Task: estimate the DFT (r2SCAN) result for Ca2LuS3 in No. 164.
Answer: frequency of the lowest Γ-point optical mode (negative values denote imaginary frequencies) 104.0 cm^-1

Q: What does DFT (r2SCAN) give for YSc2InN in No. 123 (-0.75% [110] uniaxial strain)?
A: The frequency of the lowest Γ-point optical mode (negative values denote imaginary frequencies) is 112.7 cm^-1.

Q: What does DFT (r2SCAN) give for Mg2RuGa3 in No. 166 ((0001) biaxial strain, ε∥ = -3%, ε⊥ = 0)?
A: The frequency of the lowest Γ-point optical mode (negative values denote imaginary frequencies) is 57.87 cm^-1.

Q: What does HISS give for Rh2PdAl in P4/mmm?
A: The frequency of the lowest Γ-point optical mode (negative values denote imaginary frequencies) is 137.4 cm^-1.

Q: What does DFT (r2SCAN) give for GaAl2PAs2 in No. 156?
A: The frequency of the lowest Γ-point optical mode (negative values denote imaginary frequencies) is 63.93 cm^-1, the κl,avg (300 K) is 37.84 W m-1 K-1, the phonon thermal conductivity perpendicular to the c-axis at 300 K is 43.27 W m-1 K-1, the c-axis lattice thermal conductivity at 300 K is 27.00 W m-1 K-1 and the average lattice thermal conductivity of the isotopically pure crystal at 300 K is 38.36 W m-1 K-1.

Task: estimate the PET-MAD-S 1.6 (machine-learned potential) result for Nb4Co3Ir in No. 139 (-3% [110] uniaxial strain).
Answer: frequency of the lowest Γ-point optical mode (negative values denote imaginary frequencies) 54.45 cm^-1

Task: estimate the DFT (r2SCAN) result for YIn2GaN4 in No. 156.
Answer: frequency of the lowest Γ-point optical mode (negative values denote imaginary frequencies) 58.46 cm^-1, κl,avg (300 K) 28.75 W m-1 K-1, phonon thermal conductivity perpendicular to the c-axis at 300 K 34.55 W m-1 K-1, c-axis lattice thermal conductivity at 300 K 17.16 W m-1 K-1 and average lattice thermal conductivity of the isotopically pure crystal at 300 K 29.06 W m-1 K-1

Task: estimate the DFT (PBEsol) result for GaAl4P5 in Imm2.
Answer: frequency of the lowest Γ-point optical mode (negative values denote imaginary frequencies) 90.08 cm^-1, average high-frequency dielectric constant 8.733, κl,avg (300 K) 36.51 W m-1 K-1, average lattice thermal conductivity of the isotopically pure crystal at 300 K 37.09 W m-1 K-1 and long-wavelength refractive index n∞ averaged over polarisation directions 2.955

Task: estimate the PBEsol+D3(BJ) result for GaBiO4 in No. 65 (remark: doubtful).
Answer: frequency of the lowest Γ-point optical mode (negative values denote imaginary frequencies) 63.85 cm^-1

Q: What does DFT (PBEsol) give for MoVAl6 in No. 123?
A: The frequency of the lowest Γ-point optical mode (negative values denote imaginary frequencies) is 148.1 cm^-1.

Q: What does rVV10 give for HgF (mercurous fluoride) in No. 139 (external pressure of 8 GPa)?
A: The frequency of the lowest Γ-point optical mode (negative values denote imaginary frequencies) is 43.02 cm^-1.

Q: What does DFT (PBEsol) give for CuAuAg4 in No. 12?
A: The frequency of the lowest Γ-point optical mode (negative values denote imaginary frequencies) is 62.58 cm^-1.

Q: What does DFT (LDA) give for BeZn3S4 in No. 215 (+1.6% [001] uniaxial strain)?
A: The frequency of the lowest Γ-point optical mode (negative values denote imaginary frequencies) is 96.25 cm^-1, the average high-frequency dielectric constant is 5.989, the long-wavelength refractive index n∞ averaged over polarisation directions is 2.447 and the optical anisotropy Δn (ne − no) is 0.019.

Task: estimate the DFT (r2SCAN) result for CaSnO3 (calcium stannate) in No. 148 (-2% equibiaxial strain in (0001)).
Answer: frequency of the lowest Γ-point optical mode (negative values denote imaginary frequencies) 158.8 cm^-1, average high-frequency dielectric constant 3.534, long-wavelength refractive index n∞ averaged over polarisation directions 1.880 and optical anisotropy Δn (ne − no) -0.058

Q: What does PET-OMAD-S (machine-learned potential) give for Nb2PtAl3 in Cmmm (+2% biaxial strain in the (001) plane)?
A: The frequency of the lowest Γ-point optical mode (negative values denote imaginary frequencies) is 90.41 cm^-1.

Q: What does DFT (r2SCAN) give for MgO in Fm-3m (+1.6% uniaxial strain along [110])?
A: The frequency of the lowest Γ-point optical mode (negative values denote imaginary frequencies) is 374.3 cm^-1.

Task: estimate the DFT (r2SCAN) result for chalcostibite CuSbS2 in Pnma (at 6 GPa).
Answer: frequency of the lowest Γ-point optical mode (negative values denote imaginary frequencies) 27.78 cm^-1, κl,avg (300 K) 4.399 W m-1 K-1 and average lattice thermal conductivity of the isotopically pure crystal at 300 K 4.418 W m-1 K-1
As measured, CuSbS2 (Pnma) at ambient pressure has a thermal conductivity of 1.5 W/(m K) (300 K).

Task: estimate the DFT (PBEsol) result for NbPt2Cu in Pmmm (on the lattice of WPt2Cu).
Answer: frequency of the lowest Γ-point optical mode (negative values denote imaginary frequencies) 102.3 cm^-1

Task: estimate the HSEsol result for NbVFe in Imma.
Answer: frequency of the lowest Γ-point optical mode (negative values denote imaginary frequencies) 84.37 cm^-1

Task: estimate the DFT (PBEsol) result for CuAgSb in P4/nmm.
Answer: frequency of the lowest Γ-point optical mode (negative values denote imaginary frequencies) 62.94 cm^-1

Task: estimate the hybrid DFT (HSE06) result for CsVSe3 in No. 20.
Answer: frequency of the lowest Γ-point optical mode (negative values denote imaginary frequencies) -90.23 cm^-1

Task: estimate the DFT (r2SCAN) result for NbNiSi2 in No. 129.
Answer: frequency of the lowest Γ-point optical mode (negative values denote imaginary frequencies) 154.7 cm^-1

Task: estimate the hybrid DFT (HSE06) result for LaNi2P2 in No. 139.
Answer: frequency of the lowest Γ-point optical mode (negative values denote imaginary frequencies) 112.5 cm^-1

Q: What does PET-MAD-S 1.6+D3(BJ) (machine-learned potential) give for SbS2 in C2/m?
A: The frequency of the lowest Γ-point optical mode (negative values denote imaginary frequencies) is 51.98 cm^-1.